| formula | space group | system | method | remark | formation energy [eV per atom] | experiment |
|---|---|---|---|---|---|---|
| Fe3CuCo4Mn4Ni4 | I4mm | - | PET-OMat-S (machine-learned potential) | - | -0.02 | - |
| ilmenite-type MgGeO3 | No. 148 | - | PBE | doubtful: it includes the strain energy of another functional's geometry | -2.10 | MgGeO3 (phase not stated): formation enthalpy -1208.3 kJ/mol (298 K) |
| ZnWO4 | No. 15 | 2D sheet, 1 monolayer | PBE | doubtful: it includes the strain energy of another functional's geometry | -1.94 | - |
| tetragonal WSi2 | - | - | MACE-MPA-0 (machine-learned potential) | - | -0.37 | formation enthalpy -22.168 kcal/mol, or -0.32043 eV/atom (298 K) |
| delafossite AgRhO2 | - | - | SCAN | doubtful: it includes the strain energy of another functional's geometry | -0.80 | - |
| Mg2Cd3ZnO6 | No. 12 | - | r2SCAN+D3(BJ) | doubtful: it includes the strain energy of another functional's geometry | -1.88 | - |
| delta-WN | No. 187 | - | PBE | - | -0.07 | formation enthalpy -24.5 kJ/mol (δ, WC-type, 298 K) |
| MnPtSb | No. 131 | - | PBEsol | - | -0.12 | - |
| Ti2CN | No. 166 | - | r2SCAN | - | -1.54 | - |
| InGaTeSe | P2/m | - | PBE | - | -0.30 | - |
| Si2CGe | No. 31 | - | r2SCAN | doubtful: it includes the strain energy of another functional's geometry | 0.17 | - |
| Pt2NiCuAl5 | No. 156 | - | PBEsol | - | -0.48 | - |
| HfNbS4 | No. 10 | - | PET-OMAD-S (machine-learned potential) | doubtful: it includes the strain energy of another functional's geometry | -1.31 | - |
| Ni2PI | No. 31 | - | MACE-MPA-0 (machine-learned potential) | - | -0.18 | - |
| ordered Zn0.5Cd0.5In2O4 | No. 216 | - | WC | - | -1.53 | - |
| TaSnS4 | P2/m | - | MACE-MPA-0 (machine-learned potential) | doubtful: it includes the strain energy of another functional's geometry | -0.65 | - |
| Zn3As2P4 | No. 215 | - | PET-MAD-S 1.6 (machine-learned potential) | - | 0.09 | - |
| SrPbTi2O6 | No. 99 | - | MACE-MPA-0 (machine-learned potential) | - | -2.88 | - |
| ordered PdTe0.25Se0.75S | No. 1 | - | PBE | doubtful: it includes the strain energy of another functional's geometry | -0.22 | - |
| antifluorite Li2S | No. 225 | - | TPSS | doubtful: it includes the strain energy of another functional's geometry | -1.43 | formation enthalpy -440 kJ/mol (298 K, thermochemical tables) |
| BiSbTe3 | - | 2D sheet | PET-OMAD-S (machine-learned potential) | - | -0.15 | - |
| ordered Ga0.875Al0.125Sb0.375As0.625 | No. 6 | - | PET-MAD-S 1.6 (machine-learned potential) | - | -0.36 | - |
| TaNb2N3 | No. 38 | - | r2SCAN | - | -1.34 | - |
| ordered HfSe0.25S0.75Te | No. 156 | 2D sheet, 1 monolayer | LDA | doubtful: it includes the strain energy of another functional's geometry | -1.15 | - |